Calculated properties

r2SCAN meta-GGA gives theta-dinickel silicide (space group P6₃/mmc, #194) a total magnetic moment per atom of 0.0 μB/atom.
r2SCAN+U predicts that cubic Cr₄Cu₃LaO₁₂ (space group Im-3, #204) has a total magnetic moment per atom of 0.0 μB/atom.
r2SCAN meta-GGA predicts that orthorhombic Fe₄Ge₂Zr (space group Pnnm, #58) has a total magnetic moment per atom of 1.4 μB/atom.
r2SCAN meta-GGA gives Sc5SbTe5 (space group C2/m) a total magnetic moment per atom of 0.0 μB/atom.
HSE06 hybrid DFT gives tetragonal SSeZn₂ (space group P-4m2, #115) a total magnetic moment per atom of 0.0 μB/atom.
r2SCAN meta-GGA gives hexagonal B₂CaRh₃ (space group P6/mmm, #191) a total magnetic moment per atom of 0.0 μB/atom.
r2SCAN meta-GGA gives rhombohedral barium arsenate (Ba₃(AsO₄)₂) (space group R-3m, #166) a total magnetic moment per atom of 0.0 μB/atom.
r2SCAN meta-GGA gives orthorhombic FeGaSi (space group Fddd, #70) a total magnetic moment per atom of 0.5 μB/atom.
r2SCAN+U+rVV10 predicts that Magnéli phase O₉V₅ has a total magnetic moment per atom of 0.5 μB/atom.
r2SCAN meta-GGA predicts that tetragonal Fe₂Ni₃ (space group I4/mmm, #139) has a total magnetic moment per atom of 1.6 μB/atom. In the lab, Fe0.4Ni0.6 (alloy, Fm-3m) shows a saturation moment per atom of 1.5 μB (magnetisation).
r2SCAN meta-GGA gives tetragonal NbTe₄Zr₄ (space group I4/m, #87) a total magnetic moment per atom of 0.0 μB/atom.
r2SCAN meta-GGA predicts that MnP-type platinum silicide has a total magnetic moment per atom of 0.0 μB/atom.